Ba6Ni25S27 (Pm-3m): calculated and measured properties

### Volume
| source | value | notes |
|---|---|---|
| r²SCAN | 17.35 Å³/atom | calculated |
| experiment | 17.54 Å³/atom | diffraction |